ordered PtCd0.5Zn0.5 (Pmmm); r²SCAN; mean atomic volume: 16 A^3/atom; vs experimental value: PtCd0.5Zn0.5 (P4/mmm): volume = 15.22 Å³/atom (diffraction)
K3TiPt2 (P-3m1); GGA-PBEsol; mean atomic volume: 38 A^3/atom
K2Si2O5 (Aea2); r²SCAN; mean atomic volume: 16 A^3/atom; vs experimental value: K2Si2O5 (Cc): volume = 15.15 Å³/atom (150 K, diffraction)
Ca2Ag2Sn2Te5 (P-3m1); r2SCAN+rVV10; mean atomic volume: 30 A^3/atom
CuHgTeI (R3m); r2SCAN+rVV10; mean atomic volume: 32 A^3/atom
MgAl2Ge2 (P-3m1); r²SCAN; mean atomic volume: 20 A^3/atom
Ra2MgF6 (Fm-3m); r²SCAN; mean atomic volume: 16 A^3/atom
Se6Br2 (C2); r2SCAN+rVV10; mean atomic volume: 28 A^3/atom
NaSr2Pt2 (Immm); r²SCAN; mean atomic volume: 26 A^3/atom
Hf5CSb3 (P63/mcm); r2SCAN+rVV10; mean atomic volume: 19 A^3/atom
CaGaTeBr3 (P3m1); r2SCAN+D3; mean atomic volume: 33 A^3/atom
MgScAl3SiN6 (P21); r²SCAN; mean atomic volume: 11 A^3/atom